C8H4Cl2CuN2S4 (C2/m): calculated and measured properties

Volume. Calculations give 13.95 Å³/atom with r²SCAN+rVV10. In the lab it is 14.65 Å³/atom (298 K, diffraction).